Simulation summary

Experiment gives Ge (Fd-3m) a volume of 22.63 Å³/atom (298 K, diffraction).
Q: What does revTPSS give for Ge?
A: The cell volume per atom is 23.2 A^3/atom.

Q: What does rev-vdW-DF2 give for a Ga_{Sn} center in alpha-SnS (x_Ga = 6.25%)?
A: The lattice constant a is 11.28 Å, the unit-cell edge length b is 3.980 Å, the cell parameter along the c axis is 4.328 Å, the ⟨d⟩ from the doped site to its 3 NNs is 2.465 Å and the change in cell volume per atom is -1.099 %.

Q: What does PBE0@PBE give for trigonal ordered Mg₀.₇₅Zn₀.₂₅O (space group P3m1)?
A: The computed energy gap is 4.80 eV.

Q: What does PBE+D3(BJ) give for rhombohedral ordered MgGa₀.₅Al₁.₅O₄ (space group R-3m)?
A: The ΔE_f is -2.85 eV/atom.

Q: What does r2SCAN meta-GGA give for a Pb_{In} center in orthorhombic InNa₃O₂ (space group Pmmm) (1 of 4 replaced)?
A: The lattice constant a is 3.332 Å, the unit-cell edge length b is 4.454 Å, the cell parameter along the c axis is 6.930 Å, the ⟨d⟩ from the doped site to its 2 NNs is 2.442 Å and the change in cell volume per atom is 0.830 %.

Task: estimate the PBE+D3(BJ) result for a sheet of In2S3 (space group R-3m) (1 layer).
Answer: ionization energy 6.86 eV

Q: What does r2SCAN+rVV10 give for a neutral Seᵢ center in orthorhombic PdSe₂ (space group Pbca) (24-atom host supercell)?
A: The average DOS within approximately ±0.4 eV of the Fermi level is 0.501 states/eV per atom.

Task: estimate the DFT-LDA result for the (0001) surface of hcp Ni (space group P6₃/mmc) (thickness t = 8.0 Å).
Answer: average DOS within approximately ±0.2 eV of the Fermi level 1.983 states/eV per atom, spin polarisation near the Fermi level -81.41 % and maximum spin magnetic moment on a single atom 0.633 Bohr magnetons

Q: What does AM05 give for NaCl-type CdSe (remark: doubtful)?
A: The average DOS within approximately ±0.2 eV of the Fermi level is 0.163 states/eV per atom.

Task: estimate the DFT (PBE) result for the (001) surface of tetragonal ScZn₂ (space group I4₁/amd) (thickness t = 11.8 Å).
Answer: workfunction 3.48 eV

Q: What does DFT (PBEsol) give for a film with its surfaces parallel to the (100) planes of Ta₃Ga₂ (thickness of about 10 Å, with substitution of the outermost Ga by Pb)?
A: The mean NN distance is 2.647 Å, the height difference Δz between the highest and lowest atoms is 9.834 Å and the d_NN between a substituted site and the rest of the film is 2.873 Å.

Task: estimate the SevenNet-l3i5 (machine-learned potential) result for a Sn_{Hf} center in tetragonal Hf₂TiN₃ (space group I4/mmm) (1 of 10 replaced).
Answer: substitutional energy 5.98 eV

Task: estimate the RPBE result for Co5ZnO8 (space group F-43m).
Answer: effective mass of electrons 0.52 m_e

Task: estimate the MACE-MPA-0 (machine-learned potential) result for a neutral v_{Pt} center in cubic PtIn₂ (space group Fm-3m) (24-atom simulation cell, In-rich chemical potentials).
Answer: defect formation enthalpy ΔH_f 0.53 eV

Task: estimate the r2SCAN meta-GGA result for the (110) surface of SrMgSe2 (space group P4/mmm) (11.8 Å film).
Answer: ionization energy 4.71 eV

Task: estimate the Stillinger-Weber (force field) result for rhombohedral ordered Hg₀.₅Zn₀.₅Se₀.₅S₀.₅ (space group R3m).
Answer: second-order elastic constant C44 25.22 GPa, polycrystalline Poisson's ratio ν (Hill average) 0.334, polycrystalline P-wave velocity 3.943 km/s, polycrystalline transverse sound velocity 1.967 km/s and elastic Debye temperature θ_D 228.5 K

Task: estimate the SCAN result for Tl6SiGeF14 (space group Cmmm) (remark: doubtful: it includes the strain energy of another functional's geometry).
Answer: energy of mixing ΔE_mix (reference states: Tl₃GeF₇ and Tl₃SiF₇, both in space group P4/mbm) 0.298 meV atom⁻¹

Q: What does DFT-LDA give for the (100) surface of monoclinic Ti₂Mo₃ (space group C2/m) (thickness t = 6.3 Å)?
A: The average DOS within approximately ±0.2 eV of the Fermi level is 1.298 states/eV per atom.

Q: What does DFT-LDA give for a 2D slab of CdI2-type PtSe₂ (1-layer slab)?
A: The ionization energy is 5.90 eV.

As measured, HgTe (F-43m) has a = 6.46 Å (coloradoite, cubic) and a density of 8.17 g/cm³.
Q: What does DFT (PBEsol) give for HgTe (space group F-43m)?
A: The lattice constant a is 6.518 Å, the D_calc is 7.874 g/cm^3, the mean NN distance is 2.822 Å and the mean nearest-neighbour (NN) distance of mercury for a coordination number of 4 is 2.822 Å.

Task: estimate the MACE-MPA-0 (machine-learned potential) result for the (110) surface of tetragonal ordered Rb₀.₅K₀.₅Cl (space group P4/mmm) (thickness t = 6.3 Å).
Answer: surface energy per unit area 0.14 J/m^2

Task: estimate the r2SCAN+rVV10 result for a 2D slab of rhombohedral GeBi₂Te₄ (space group R3m) (1-layer slab) (remark: doubtful).
Answer: conduction band minimum below the vacuum level 4.98 eV

Experimentally, W2C (phase not stated) has a work function of 3.8 eV.
Q: What does RPBE give for the (010) surface of orthorhombic W₂C (thickness t = 12.1 Å)?
A: The workfunction is 3.78 eV.

Task: estimate the DFT (PBE) result for a Cu_{Ag} center in rhombohedral Na₃AgO (space group R-3m) (1 of 7 replaced) (remark: doubtful: it includes the strain energy of another functional's geometry).
Answer: substitutional energy 0.87 eV

Q: What does DFT (PBEsol) give for a neutral v_{Sn} center in tetragonal SnSi₅ (space group I-4m2) (30-atom host supercell)?
A: The mean radial shift ⟨Δr⟩ of the defect's first neighbours (negative if inward) is -0.502 Å and the maximum host-atom displacement Δr_max is 0.635 Å.

Task: estimate the DFT (PBE) result for the (110) surface of tetragonal LaC₂ (thickness t = 5.6 Å).
Answer: mean NN distance 1.746 Å, film thickness t from the outermost nuclear positions 2.793 Å and smallest interatomic separation 1.299 Å

Q: What does rev-vdW-DF2 give for a 2D slab of monoclinic HfPtS₂Se₂ (space group Pm) (2 ML) (remark: doubtful)?
A: The conduction band minimum below the vacuum level is 5.74 eV.

Q: What does DFT (PBE) give for a neutral v_{Ti} center in normal spinel Mg₂TiO₄ (28-atom host supercell)?
A: The total spin magnetic moment of the cell is 0.000 Bohr magnetons and the maximum spin magnetic moment on a single atom is 0.033 Bohr magnetons.

Q: What does DFT (PBE) give for the (001) surface of FePdSi2 (space group P21) (4.7 Å film) (remark: doubtful)?
A: The surface energy per unit area is 1.11 J/m^2.

Q: What does SCAN give for a Cd_{Al} center in B2 IrAl (space group Pm-3m) (1 of 16 replaced) (remark: doubtful: it includes the strain energy of another functional's geometry)?
A: The substitutional energy is 3.24 eV.

Q: What does r2SCAN meta-GGA give for MgZn3O4 (space group Pm-3m)?
A: The cell volume per atom is 9.6 A^3/atom.

Task: estimate the PBE+D3(BJ) result for trigonal HfTaS₃Se (space group P3m1).
Answer: average DOS within approximately ±0.4 eV of the Fermi level 0.316 states/eV per atom